Calculated properties

FeRh3 (I4/mmm)
functional: DFT (r2SCAN)
calculated band gap Eg: 0.00 eV

α-zinc pyrovanadate, neutral point defect Vac_O, O-rich
functional: r2SCANh
formation enthalpy: 3.66 eV

Cu15Si4 (I-43d), (111) surface
functional: RPBE
RPBE adsorption energy of H: -0.322 eV

ScAuO₂ (R3̄m, #166)
functional: DFT (r2SCAN)
bulk modulus B: 150 GPa

CdCu₂GeTeS₃ (Cm, #8)
functional: DFT (r2SCAN)
calculated density: 5.11 g/cc
decomposition energy (negative if stable): 41 meV atom⁻¹
cohesive energy Ec: 3.40 eV/atom

AuPd₃Mg₂ (Cmmm, #65)
functional: r2SCAN+rVV10
cell volume per atom: 15.6 Å³/atom

InCd₂CuS₄ (I4̄, #82)
functional: hybrid DFT (HSE06)
cell volume per atom: 23.4 Å³/atom

ordered ZnTe₀.₅S₀.₅ (301̄) surface (Cm, #8)
functional: r2SCAN+rVV10
surface energy: 0.54 J m-2

warwickite-type MgGaO₄B (010) surface
functional: r2SCAN+rVV10
semilocal ionization energy: 5.94 eV
EA (semi-local DFT): 1.81 eV

Bi14MoO24 (P1)
functional: hybrid DFT (HSE06)
magnetic moment per atom: 0.00 μB per atom

Al₂AuTi (P4/mmm, #123)
functional: DFT (r2SCAN)
bulk modulus B: 137 GPa

lutetium pyrogermanate (Lu₂Ge₂O₇) (C2/m, #12)
functional: DFT (r2SCAN)
cell volume per atom: 13.7 Å³/atom
observed: Lu2Ge2O7 (P41212): volume = 12.57 Å³/atom (diffraction)

Zn₂Mg₃Li₉ (Immm, #71)
functional: r2SCAN+rVV10
calculated density: 1.71 g/cc
decomposition energy (negative if stable): 35 meV atom⁻¹
cohesive energy Ec: 1.71 eV/atom
total DOS at the Fermi energy: 0.33 per eV per atom

Al₂MgCa₄Si₃O₁₄ (P1, #1)
functional: DFT (r2SCAN)
magnetic moment per atom: 0.00 μB per atom

ReLa₂O₅ (I4/m, #87)
functional: r2SCAN+rVV10
electron polaron level below the CBM: 1.23 eV
energy gain on self-trapping of an excess electron: 0.55 eV
Re-centered electron polaron level depth: 1.23 eV

Ti₃N₂ (R3̄c, #167)
functional: DFT (r2SCAN)
ΔEf: -1.62 eV/atom

Al₃Hf₅N (P6₃/mcm, #193), point defect Cᵢ
functional: DFT (r2SCAN)
interstitial carbon binding energy: 0.11 eV
relaxation volume of one C interstitial: 2.3 Å^3
ΔM_tot of the cell on adding one C atom: 0.00 Bohr magnetons

WTi₃C₄ (011̄8) surface (R3̄m, #166)
functional: RPBE
DFT-RPBE adsorption energy Ead of molecularly adsorbed H₂O: -0.31 eV

W₂NbB₄ (110) surface (Immm, #71)
functional: DFT (r2SCAN)
vacuum work function: 4.46 eV

rhodium silicide (RhSi) (P2₁/c, #14), (001)-oriented surface
functional: DFT (r2SCAN)
surface energy: 1.66 J m-2

Ti₅CO₂N₂ (R3̄m, #166)
functional: DFT (r2SCAN)
calculated band gap Eg: 0.00 eV

Pd₆ZrDy (P4/mmm, #123)
functional: DFT (r2SCAN)
calculated density: 11.23 g/cc
decomposition energy (negative if stable): -5 meV atom⁻¹
total DOS at the Fermi energy: 0.18 per eV per atom

Ag₃Tb₂RbTe₅ (Cmcm, #63)
functional: r2SCAN+rVV10
G-modulus: 20 GPa
Young's modulus of elasticity: 50 GPa

Nb₅Si₃B (P6₃/mcm, #193)
functional: DFT (r2SCAN)
ΔEf: -0.75 eV/atom

Bi2WO6 (Pca21)
functional: hybrid DFT (HSE06)
calculated band gap Eg: 3.28 eV

Nb₂CaO₄ (Pmma, #51)
functional: DFT (r2SCAN)
G-modulus: 106 GPa
Young's modulus of elasticity: 261 GPa

Zr5NiGe3 (P63/mcm)
functional: DFT (r2SCAN)
magnetic moment per atom: 0.00 μB per atom

TaSb₃O₈ (110) surface (Pc, #7)
functional: DFT (r2SCAN)
surface energy: 0.87 J m-2

La₅Si₄ (P4₁2₁2, #92)
functional: DFT (r2SCAN)
remark: the magnetic order is undecided
magnetic moment per atom: 0.22 μB per atom

Al₂CaSe₄ (Cccm, #66)
functional: r2SCAN+rVV10
calculated density: 3.90 g/cc
decomposition energy (negative if stable): 6 meV atom⁻¹
cohesive energy Ec: 4.32 eV/atom

Ir₄YCa (F4̄3m, #216)
functional: DFT (r2SCAN)
ΔEf: -0.71 eV/atom

AgGaTe2 (I-42d)
functional: r2SCAN+rVV10
G-modulus: 17 GPa
Young's modulus of elasticity: 47 GPa